Simulation summary

Within GGA-PBEsol, Ta5Cr2 [C2/m] (on the lattice of Ta5Mo2) is found to have an elastic Debye temperature of 252.3 K.
InGeTe3 [R-3] was studied in HSE06+D3, where its lattice constant a equals 7.121 Å, its lattice constant c equals 21.92 Å, its density equals 5.900 g/cm³, its mean distance to the nearest neighbour equals 2.624 Å, its shortest distance from Te to its first shell of neighbours equals 2.572 Å and its longest distance from Te to its first shell of neighbours equals 2.572 Å. In experiments on it, a = 7.086, c = 21.206 Å (single crystal, 293 K, single-crystal X-ray diffraction).
Within GGA-PBEsol, TaPt5 [P4/mmm] is found to have a density of 20.84 g/cm³, a mean distance to the nearest neighbour of 2.768 Å, a lattice constant a of 2.779 Å, a lattice constant c of 11.93 Å and a mean distance from the Pt site to its 12 nearest neighbours of 2.795 Å.
Within HSE, Zn3HgSSe3 [Cm] is found to have a theoretical band gap of 1.6 eV.
Within GGA-PBEsol, ordered Cd0.8Zn0.2S [R3m] (+2.4% biaxial strain in the (0001) plane) is found to have a volume of 24 Å³ per atom.
Within SevenNet-l3i5 (machine-learned potential), PtRu5CoTa5 [Imm2] is found to have a formation energy of -0.4 eV per atom.
WYO4 [Cmmm] was studied in r²SCAN, where its bulk modulus equals 196 GPa.
Within HLE17, AlIn2As3 [Cmcm] is found to have a reflectance at 589 nm of 51.56 %, a refractive index at 589 nm of 4.716, an extinction coefficient at 589 nm of 2.504, a refractive index at 193 nm of 1.264 and an extinction coefficient at 193 nm of 1.867.
Within GGA-PBEsol, ZrSeS [P-4m2] (+0.5% uniaxial strain along [100]) is found to have an energy relative to the unstrained cell of 0.111 meV/atom and a uniaxial stress, positive in tension of 0.339 GPa.
Within HSE, IrCoAl2 [P4/mmm] (+3% biaxial strain in the (001) plane) is found to have a theoretical band gap of 0.0 eV.
MnRaSeO6 [P312] (at 6 GPa) was studied in SCAN, where its largest spin moment on one atom equals 2.647 μB.
Within SevenNet-0 (machine-learned potential), IrSbP [P21/c] is found to have a formation energy of -0.5 eV per atom.
Within BEEF-vdW, SnNiAg2 [P4/nmm] is found to have a density of states within about 0.2 eV of the Fermi level of 0.495 states/eV per atom, a shear modulus (Hill average) of 22.45 GPa, a Young's modulus (Hill average) of 61.65 GPa, an elastic constant C11 of 119.5 GPa, an elastic constant C12 of 53.55 GPa and an elastic constant C13 of 75.55 GPa.
anatase-type SnO2 [I41/amd] was studied in SevenNet-l3i5 (machine-learned potential), where its volume equals 14 Å³ per atom. When SnO2 (P42/mnm) is measured, the volume is 11.91 Å³/atom (diffraction).
Within MS0, Ru2MoNb3 [P4/mmm] (+1.5% uniaxial strain along [001]) is found to have a volume of 16 Å³ per atom.
NiPtFe4 [P6/mmm] (-1% biaxial strain in the (0001) plane) was studied in EAM (force field), where its energy relative to the unstrained cell equals 3.331 meV/atom and its mean in-plane stress, positive in tension equals -4.811 GPa.
Within HSE, ZnN6 [C2] is found to have a theoretical smallest direct gap of 5.206 eV and a hole mass (harmonic mean over directions) of 1.863 m_e.
RhSi2 [Fm-3m] (on the lattice of RhGe2) was studied in HSEsol, where its density of states within about 0.2 eV of the Fermi level equals 0.293 states/eV per atom and its mean Fermi velocity equals 9.749 10⁵ m/s.
Within HSE, Nb8CuNi3Al12 [R-3m] (remark: doubtful: it includes the strain energy of another functional's geometry) is found to have a formation energy of -0.6 eV per atom.
Within GGA-PBEsol, Cu2Te2Se [C2/m] is found to have a density of states within about 0.2 eV of the Fermi level of 0.489 states/eV per atom.
Within PET-OMat-S+D3(BJ) (machine-learned potential), C5H5NS3 [P-1] is found to have a lowest optical phonon at the zone centre (negative if imaginary) of 51.00 cm⁻¹.
Co4Ga3Sn [P4/mmm] was studied in r²SCAN, where its theoretical band gap equals 0.0 eV.
Cr2SrKRbO8 [R3m] (+4.5% biaxial strain in the (0001) plane) was studied in HSE, where its strain normal to the (0001) plane equals -2.538 %.
V2Ta3CN4 [P3m1] was studied in r²SCAN, where its elastic constant C33 equals 852.1 GPa, its elastic constant C44 equals 203.1 GPa, its Poisson's ratio (Hill average) equals 0.221, its longitudinal speed of sound in a polycrystal equals 7.383 km/s, its transverse speed of sound in a polycrystal equals 4.420 km/s and its elastic Debye temperature equals 674.3 K.